Calculated properties

## zinc metasilicate ilmenite, +3.6% uniaxial strain along [0001], other dimensions held
SOGGA results
calculated lowest direct bandgap: 3.655 eV

## WSe2 [P-6m2], at 2 GPa
GFN1-xTB (tight binding) results
calculated lowest direct bandgap: 2.003 eV
lab value: WSe2 (P63/mmc) at ambient pressure: smallest direct gap 1.69 eV (0 K, reflectance of the A exciton)

## Sr<sub>2</sub>CaZr<sub>3</sub>O<sub>9</sub> [Pm, no. 6]
hybrid DFT (HSE06) results
calculated lowest direct bandgap: 5.470 eV

## InGa<sub>7</sub>Te<sub>3</sub>Se<sub>5</sub> [P3m1, no. 156], +3% biaxial strain in the (0001) plane, other dimensions held
GW (G0W0 from r²SCAN) results
calculated lowest direct bandgap: 0.910 eV

## C<sub>6</sub>H<sub>21</sub>AlN<sub>3</sub>P [Cc, no. 9]
HISS results
calculated lowest direct bandgap: 6.386 eV

## Hf<sub>3</sub>PtS<sub>8</sub> [P-3m1, no. 164]
SCAN0 results
calculated lowest direct bandgap: 3.178 eV

## CaInAlSe4 [I-4]
hybrid DFT (HSE06) results
calculated lowest direct bandgap: 3.358 eV

## C2H8ClNOPb [P-1]
B3PW91 results
calculated lowest direct bandgap: 4.064 eV

## delafossite AgScO2 [R-3m]
DFT-PBEsol results
calculated lowest direct bandgap: 2.701 eV

## C<sub>6</sub>Cl<sub>4</sub>O<sub>6</sub>Ru<sub>2</sub> [C2/m, no. 12], at 2 GPa
hybrid DFT (HSE06) results
calculated lowest direct bandgap: 3.961 eV

## C5H9NSe3S [P1]
LC-ωPBE results
calculated lowest direct bandgap: 7.576 eV

## wolframite-type indium vanadate [P2/c, no. 13], +2.4% biaxial strain in the (001) plane
DFT (r2SCAN) results
calculated lowest direct bandgap: 1.968 eV

## SrCa<sub>3</sub>Po<sub>4</sub> [Pm-3m, no. 221]
hybrid DFT (HSE06) results
calculated lowest direct bandgap: 2.163 eV
G<sub>Hill</sub>: 21.23 GPa
aggregate Young's modulus Y (VRH): 52.72 GPa
C<sub>11</sub>: 77.10 GPa
C<sub>12</sub>: 12.46 GPa
C<sub>44</sub>: 15.92 GPa

## 4H-zinc sulfide [P6<sub>3</sub>mc, no. 186], -1% uniaxial strain along [0001]
LAK results
calculated lowest direct bandgap: 3.378 eV
lab value: unstrained ZnS (4H, P63mc): band gap 3.85 eV

## SbB<sub>4</sub>N<sub>5</sub> [I-4, no. 82]
hybrid DFT (HSE06) results
calculated lowest direct bandgap: 1.223 eV
hole effective mass (harmonic mean over directions): 1.149 mₑ

## C22H18B2 [P21/c], at 4 GPa
r²SCAN0 results
calculated lowest direct bandgap: 3.494 eV